crystal  symmetry  theory  bulk modulus [GPa]  experimental value
K2Mg(CO3)2 (potassium magnesium carbonate)  R-3m, no. 166  HSE06  55  bulk modulus = 57 GPa (single crystal, synchrotron single-crystal XRD in a diamond-anvil cell)